Calculated properties

| Compound | Space group | Case | expt. | Method | Remark | Result |
|---|---|---|---|---|---|---|
| TiSnS2Se2 | C2/m | ε_biax = +1.6% in the (100) plane | - | r2SCAN-L | - | density of electronic states g(E) within roughly 0.2 eV on either side of the Fermi level 0.217 states/eV per atom |
| Hf4AuIn3 | I4/mmm | - | - | BEEF-vdW | - | density of electronic states g(E) within roughly 0.2 eV on either side of the Fermi level 0.763 states/eV per atom |
| BaCa2ZnSnSiO8 | P3 | - | - | HSE06 | - | theoretical electronic band gap 4.57 eV |
| Sc3C2 | P-3m1 | - | - | OFR2 | - | E_form -0.62 eV/atom |
| Mg2ScVO6 | R3 | - | - | r²SCAN | doubtful | harmonic average of the effective mass of holes over crystal directions 3.312 m_e |
| HgF | I4/mmm | - | - | HSE06+D3 | - | lowest Γ-point phonon frequency excluding acoustic modes (imaginary reported as negative) 35.52 cm^-1 |
| CuSi | Immm | - | - | SCAN | doubtful: it includes the strain energy of another functional's geometry | E_form 0.07 eV/atom |
| Nb4Al | Fmmm | - | - | r2SCAN+rVV10 | - | density of electronic states g(E) within roughly 0.2 eV on either side of the Fermi level 0.904 states/eV per atom |
| TiPd6Ge6 | P6/mmm | - | - | r2SCAN+rVV10 | - | density of electronic states g(E) within roughly 0.4 eV on either side of the Fermi level 0.483 states/eV per atom; spin polarisation in the vicinity of the Fermi level 17.40 %; largest local magnetic moment (spin contribution) 1.014 μB |
| Sb6MoO12 | R-3 | - | - | HSE06 | - | C33 70.96 GPa; C44 10.63 GPa; Voigt-Reuss-Hill Poisson ratio ν_VRH 0.196; longitudinal acoustic velocity (polycrystalline average) 2.231 km/s; transverse acoustic velocity vT in polycrystalline form 1.372 km/s; Debye characteristic temperature from elastic data 174.6 K |
| V8CrMn | C2/m | - | - | PBEsol | - | cell volume per atom 12.4 A^3/atom |
| GdCoPb5 | P4/mmm | on the lattice of GdCoIn5 | - | PBEsol+U+SOC | - | net magnetization 1.06 Bohr magnetons per atom |
| bcc aluminum | - | at p = 2.5 GPa | Al (Fm-3m) at ambient pressure: band gap 0 eV (a metal, no gap) | HSEsol | - | theoretical electronic band gap 0.00 eV |
| Hg2GeTe4 | I-4 | ε_biax = -1% in the (100) plane | unstrained Hg2GeTe4 (I-4): band gap 0.4 eV (polycrystal, Goldsmid-Sharp estimate from the measured Seebeck maximum) | HSE06 | - | theoretical electronic band gap 0.80 eV |
| Ir2NbGe2 | I4/mmm | - | - | RPA@r2SCAN | - | E_form -0.12 eV/atom |
| beta-yttrium disilicate | - | - | a = 6.873, b = 8.97, c = 4.718 Å (298 K, on the paper's own axes), density 4.02 g/cm³ (β, theoretical (X-ray) density) | r²SCAN | - | lattice constant a 6.883 Å; unit cell dimension b 8.994 Å; unit-cell parameter c 4.736 Å; ρ 4.004 g cm⁻³; average nearest-neighbor distance ⟨dNN⟩ 1.741 Å; β (conventional cell) 101.8 ° |